[HSEsol] monoclinic SnGeF4 [P21], two-dimensional crystal, 2 layers: computed VBM–CBM gap = 4.85 eV
[PET-OMAD-S (machine-learned potential)] tetragonal CsSn2Cl5 [I4/mcm]: atomic volume = 29.4 Å3/atom; vs observed: volume = 30.91 Å³/atom (diffraction)
[WC] rhombohedral AlBAsSb [R3m], (11-20) slab, 7.8 Å film (remark: doubtful: it includes the strain energy of another functional's geometry): γ_surf = 0.29 J/m²
[MACE-MPA-0 (machine-learned potential)] orthorhombic ZrTiSi2 [Pmn21]: compression modulus = 147 GPa
[DFT-r2SCAN] orthorhombic TiGeO4 [Cmmm], (010) slab, 12.9 Å film: electron affinity = 6.42 eV
[MACE-MPA-0 (machine-learned potential)] orthorhombic TiO2 [Pnma], (001) slab, 13.6 Å film: γ_surf = 0.84 J/m²; vs observed: TiO2 (rutile, P42/mnm): mean surface energy = 2.2 J/m² (calorimetry)
[DFT-PBEsol] monoclinic In2Sn [C2/m]: density of states within about 0.2 eV of the Fermi energy = 0.502 states/eV per atom, mean Fermi speed = 11.66 10⁵ m/s
[optB88-vdW] rhombohedral Cd2GeSiO6 [R3]: computed largest E_g near the Fermi energy = 2.088 eV, computed E_LUMO − E_HOMO = 2.088 eV